Calculated properties

| Compound | Symmetry | System | Method | Remark | Result | experiment |
|---|---|---|---|---|---|---|
| paraelectric LiNbO3 | R-3c | - | DFT-PBE | - | average volume per atom 11.0 Å³ per atom | volume = 10.29 Å³/atom (diffraction) |
| Al<sub>10</sub>Cu<sub>2</sub>Gd | Cmcm | - | PBE+U | - | net magnetization 0.56 μB per atom | - |
| Cu<sub>5</sub>NiSn<sub>2</sub> | Pmm2 | [010] axis strained uniaxially by -0.8% | DFT (r2SCAN) | - | near-Fermi-level density of states (DOS, window half-width ≈ 0.2 eV) 0.331 states/eV per atom | - |
| MgO<sub>2</sub>Zn | P4mm | - | GW (G0W0@PBE) | - | calculated E<sub>g</sub> 3.64 eV | Mg0.5Zn0.5O (alloy): band gap = 4.5 eV (film, metastable solid solution) |
| P<sub>2</sub>Pd | I4/mmm | - | r2SCAN+rVV10 | - | average volume per atom 15.2 Å³ per atom | - |
| S<sub>3</sub>SeTi<sub>2</sub> | - | nanosheet | revTPSS | - | CBM depth below vacuum 5.91 eV | - |
| cubic ZrO2 | Fm-3m | - | DFT (LDA) | - | calculated minimum direct band gap 3.791 eV | ZrO2 (monoclinic, P21/c): smallest direct gap = 5.3 eV (electron energy loss spectroscopy) |
| tetragonal CaO<sub>3</sub>Ti perovskite | - | (001)-plane biaxial strain: +2.4%, cell clamped out of plane | DFT-PBE | - | total energy per atom referenced to zero strain 13.71 meV per atom; average in-plane stress (tensile positive) 7.912 GPa | - |
| AlAsBN | P-6m2 | - | PBE+D3 | without LO-TO splitting | ω<sub>max</sub>(Γ) 954 cm⁻¹ | - |
| Fe<sub>4</sub>O<sub>11</sub>Sr<sub>4</sub> | Cmmm | [001] axis strained uniaxially by -2% | DFT (r2SCAN) | - | net magnetization 0.92 μB per atom | - |
| SSeZn<sub>2</sub> | P-4m2 | - | hybrid DFT (HSE06) | - | calculated minimum direct band gap 2.627 eV | - |
| HfGeO4 | P-4m2 | - | GW (G0W0@PBE) | - | calculated E<sub>g</sub> 2.43 eV | - |